{"formula": "WZ gallium arsenide", "case": "(101̄0) surface plane, 3.5 Å film", "xc": "DFT-LDA", "electron affinity (EA) [eV]": 3.69, "lab value": "GaAs (zincblende, F-43m): electron affinity = 4.1 eV (300 K)"}
{"formula": "BiSbSe₂Te", "case": "S_Se (next to 1 Bi and 2 Sb) in a sheet, 1 in 8", "xc": "DFT-LDA", "remark": "doubtful", "electron affinity (EA) [eV]": 4.90}
{"formula": "ZrSn3S8", "sg": "C2/m", "case": "sheet, 1 layer", "xc": "DFT-LDA", "electron affinity (EA) [eV]": 6.17}
{"formula": "orthorhombic Y₂Sc₃N₅", "sg": "Immm, No. 71", "case": "(010) surface plane, 9.3 Å film", "xc": "GGA-PBE", "electron affinity (EA) [eV]": 3.15}
{"formula": "orthorhombic zirconium titanate (ZrTiO₄)", "sg": "Pmn2₁, No. 31", "case": "(100) surface plane, 7.8 Å film", "xc": "HSE03", "electron affinity (EA) [eV]": 3.01}
{"formula": "wurtzite zinc oxide", "sg": "P6₃mc, No. 186", "case": "(101̄0) surface plane, 5.6 Å film", "xc": "r²SCAN", "electron affinity (EA) [eV]": 4.29, "lab value": "electron affinity = 4.6 eV (single crystal, (10-10) face, sputtered and annealed, extrapolated to time zero after annealing, ARUPS)"}
{"formula": "orthorhombic Cd₂ZnSeTe₂", "sg": "Imm2, No. 44", "case": "(010) surface plane, 8.8 Å film", "xc": "DFT-LDA", "electron affinity (EA) [eV]": 4.41}
{"formula": "2H-molybdenum ditelluride", "case": "free-standing 2D crystal, 4 layers", "xc": "r2SCAN+rVV10", "electron affinity (EA) [eV]": 4.01, "lab value": "MoTe2 (P63/mmc): electron affinity = 4.14 eV (film, 5.6 nm, UPS valence edge combined with the Tauc gap)"}
{"formula": "Hf₂ZrS₄Te₂", "case": "neutral Te_Hf in a sheet, 36-atom cell", "xc": "GGA-PBEsol", "electron affinity (EA) [eV]": 5.00}
{"formula": "indium monotelluride (InTe)", "case": "free-standing 2D crystal", "xc": "GGA-PBEsol", "electron affinity (EA) [eV]": 3.81}
{"formula": "delafossite silver aluminate", "sg": "R3̄m, No. 166", "case": "(112̄0) surface plane, 5.8 Å film", "xc": "GGA-PBE", "electron affinity (EA) [eV]": 3.87}
{"formula": "monoclinic BiSbSeTe₂", "sg": "C2/m, No. 12", "case": "free-standing 2D crystal, 1 layer", "xc": "HSE06@PBE", "electron affinity (EA) [eV]": 4.15}
{"formula": "CdCoCl4", "sg": "C2/m", "case": "sheet, 2 layers", "xc": "rev-vdW-DF2", "electron affinity (EA) [eV]": 6.27}
{"formula": "TiPt2TeSSe4", "case": "sheet", "xc": "revPBE", "electron affinity (EA) [eV]": 4.60}
{"formula": "GaAlO3", "sg": "R3c", "case": "(11-20) surface, 4.9 Å film", "xc": "PBE+D3", "electron affinity (EA) [eV]": 4.86}
{"formula": "MgCdZn2O4", "sg": "Cm", "case": "(010) surface, 8.3 Å film", "xc": "GGA-PBEsol", "electron affinity (EA) [eV]": 4.51}
{"formula": "2H-tungsten ditelluride", "case": "free-standing 2D crystal, 4 layers", "xc": "r²SCAN", "electron affinity (EA) [eV]": 3.72}
{"formula": "rock salt calcium oxide", "sg": "Fm3̄m, No. 225", "case": "(001) surface plane, 9.7 Å film", "xc": "DFT-LDA", "electron affinity (EA) [eV]": 1.10, "lab value": "CaO (Fm-3m): electron affinity = 0.8 eV (approximate)"}
{"formula": "trigonal GaAlN₂", "sg": "P3m1, No. 156", "case": "(112̄0) surface plane, 9.4 Å film", "xc": "LAK", "electron affinity (EA) [eV]": 3.19}
{"formula": "trigonal Mg₂SSe", "sg": "P3m1, No. 156", "case": "(112̄0) surface plane, 10.3 Å film", "xc": "PBE+D3(BJ)", "electron affinity (EA) [eV]": 3.43}
{"formula": "chalcopyrite AgAlSe2", "sg": "I-42d", "case": "(110) surface, 4.3 Å film", "xc": "r²SCAN", "electron affinity (EA) [eV]": 3.38}
{"formula": "GaSe", "case": "sheet", "xc": "r²SCAN", "electron affinity (EA) [eV]": 3.42}
{"formula": "Mo₂NbReS₈", "case": "free-standing 2D crystal", "xc": "HSEsol", "electron affinity (EA) [eV]": 4.17}
{"formula": "trigonal CdHgZnTe₃", "sg": "P3m1, No. 156", "case": "(112̄0) surface plane, 6.7 Å film", "xc": "PBE+D3(BJ)", "electron affinity (EA) [eV]": 3.53}